Computed values

Task: estimate the MACE-MPA-0+D3(BJ) (machine-learned potential) result for CdSr2Ba3O6 (C2).
Answer: atomic volume 18.7 Å³ per atom

Task: estimate the PBE result for Al3Ni2Y (P6/mmm).
Answer: atomic volume 15.9 Å³ per atom

Task: estimate the r²SCAN+D3(BJ) result for Mo2WS2Se2Te2 (P3m1) (under biaxial strain of -3% in the (0001) plane).
Answer: atomic volume 20.6 Å³ per atom

As measured, BP (F-43m) has a volume of 11.77 Å³/atom (diffraction).
Task: estimate the LDA result for wurtzite BP.
Answer: atomic volume 11.3 Å³ per atom

Task: estimate the r²SCAN+rVV10 result for Ge4Sb2Te7 (R-3m).
Answer: atomic volume 28.9 Å³ per atom

Q: What does PBEsol give for Pb4Ge7C5 (Pm)?
A: The atomic volume is 19.2 Å³ per atom.

In the lab, unstrained Pt3V (I4/mmm) shows a volume of 14.36 Å³/atom (diffraction).
Task: estimate the PBEsol result for D022 Pt3V (I4/mmm) (under biaxial strain of -1.2% in the (001) plane).
Answer: atomic volume 14.2 Å³ per atom

When Fe3Pb4O8Cl (P4mm) at ambient pressure is measured, the volume is 14.70 Å³/atom (diffraction).
Q: What does SevenNet-0 (machine-learned potential) give for hematophanite (Fe3Pb4O8Cl) (P = 3 GPa)?
A: The atomic volume is 14.9 Å³ per atom.

Task: estimate the r2SCAN result for Ag2CrSe2F (Pmmn) (spins alternating (010) planes).
Answer: atomic volume 18.4 Å³ per atom

Task: estimate the r2SCAN result for CdAs2 (I4_122) (under biaxial strain of -1% in the (110) plane).
Answer: atomic volume 25.1 Å³ per atom

In experiments on YbBr2 (Pnnm), the volume is 33.46 Å³/atom (diffraction).
Task: estimate the rVV10 result for YbBr2 (P-3m1).
Answer: atomic volume 31.9 Å³ per atom

Q: What does r2SCAN give for AgCu2I4 (P-42m) (at 1 GPa)?
A: The atomic volume is 31.2 Å³ per atom.

Task: estimate the rVV10 result for VS3 (P-1).
Answer: atomic volume 18.4 Å³ per atom

Q: What does r2SCAN give for MnSrSb2 (P4/nmm)?
A: The atomic volume is 28.4 Å³ per atom.

Q: What does PBEsol give for Cd3Cr (Pm-3m) (remark: not the ground state)?
A: The atomic volume is 18.9 Å³ per atom.

Task: estimate the PBEsol result for Cu3SrBa2As3 (R32) (+0.5% axial strain in the [11-20] direction).
Answer: atomic volume 23.4 Å³ per atom

Task: estimate the PET-OMat-S (machine-learned potential) result for Zr4NiN5 (I4/m).
Answer: atomic volume 11.8 Å³ per atom

Q: What does PET-OMat-S (machine-learned potential) give for PbNiH6 (R-3m)?
A: The atomic volume is 9.4 Å³ per atom.

Task: estimate the PET-MAD-S 1.6+D3(BJ) (machine-learned potential) result for LiCdBr3 (C2/m).
Answer: atomic volume 28.8 Å³ per atom

Task: estimate the PBEsol result for Ag3Ti5 (P4/mmm).
Answer: atomic volume 16.6 Å³ per atom

Task: estimate the MACE-MPA-0 (machine-learned potential) result for NbMoCN (C2/m).
Answer: atomic volume 10.9 Å³ per atom

Experimentally, unstrained Cu3SbS4 (I-42m) has a volume of 19.55 Å³/atom (diffraction).
Q: What does r2SCAN give for famatinite (Cu3SbS4) (+1% axial strain in the [001] direction)?
A: The atomic volume is 19.4 Å³ per atom.

In the lab, unstrained Cr2B (I4/mcm) shows a volume of 9.67 Å³/atom (diffraction).
Task: estimate the PBEsol result for orthorhombic Cr2B (+3% axial strain in the [100] direction).
Answer: atomic volume 9.3 Å³ per atom

Task: estimate the PET-MAD-S 1.6 (machine-learned potential) result for Sb3N5 (C2/c).
Answer: atomic volume 17.5 Å³ per atom